Crystal & Space group & Case & Functional & Remark & Result & lab value \\
\hline
double perovskite Sr$_2$AlNbO$_6$ & - & - & GAM & - & atomic volume 12.2 Å³ per atom & - \\
Cu$_2$HgGeS$_4$ & C2, monoclinic & - & r²SCAN & - & atomic volume 20.0 Å³ per atom & Cu2HgGeS4 (I-42m): volume = 19.84 Å³/atom (diffraction) \\
CrFePt6 & P4/mmm & -0.8% isotropic strain within the (110) plane & r²SCAN & - & unit cell dimension a 5.510 angstrom; unit cell dimension c 3.873 angstrom; mass density 18.05 g/cm³; average distance from each atom to its closest neighbor 2.734 angstrom; min. Pt–1NN distance 2.731 angstrom; longest Pt–X distance (X = first-shell neighbor) 2.772 angstrom & - \\
ordered Sn$_{0.8}$Ge$_{0.2}$Te & I4, tetragonal & - & PBEsol & - & atomic volume 30.0 Å³ per atom & - \\
Ba3Hf2O7 & I4/mmm & - & HSE06 & doubtful: it includes the strain energy of another functional's geometry & enthalpy of formation -3.42 eV atom⁻¹ & - \\
CuAgBiF$_8$ & Cm, monoclinic & -1.5% uniaxial strain along [100] & PBEsol & - & atomic volume 14.9 Å³ per atom & - \\
TiNbSb & P4/nmm, tetragonal & - & PBEsol & - & B$_0$ 148 GPa & - \\
GeSiCSn & I2$_1$2$_1$2$_1$, orthorhombic & +2% uniaxial strain along [010], other dimensions held & r²SCAN & - & electron effective mass m* 0.40 m₀ & - \\
SbNiF$_6$ & R$\bar{3}$, rhombohedral & - & PBEsol & - & total magnetic moment per atom 0.15 μB/atom & - \\
ICl$_3$ & P$\bar{1}$, triclinic & at 0.5 GPa & mTASK & doubtful & electron effective mass m* 0.90 m₀ & - \\
Fe6CoPt2Ni & P4mm & - & r²SCAN & - & density of states within about 0.2 eV of the Fermi energy 0.625 states/eV per atom; spin polarisation near the Fermi level -59.12 %; maximum site-projected spin moment 3.282 Bohr magnetons & - \\
NaFeO6I & P312 & at 5 GPa & PBEsol & - & total magnetic moment per atom 0.22 μB/atom & - \\
Ca$_2$RuBiO$_6$ & C2/m, monoclinic & - & PBEsol & - & density of states within about 0.2 eV of the Fermi energy 0.264 states/eV per atom; spin polarisation near the Fermi level -30.63 %; maximum site-projected spin moment 1.803 Bohr magnetons & - \\
Ta3NbW2Pt2 & Pmm2 & - & MACE-MPA-0 (machine-learned potential) & - & lowest zone-centre optic mode frequency (negative when imaginary) 62.03 cm-1 & - \\
SnGeO$_3$ & P2$_1$/c, monoclinic & - & r2SCAN+rVV10 & - & hole conductivity effective mass (directional harmonic mean) 1.281 m₀ & - \\
CrAl$_2$ & Pnma, orthorhombic & spins alternating (010) planes & LDA & doubtful: it includes the strain energy of another functional's geometry & energy referenced to the state obtained from a ferromagnetic (FM) initial guess 170.1 meV per Cr atom & - \\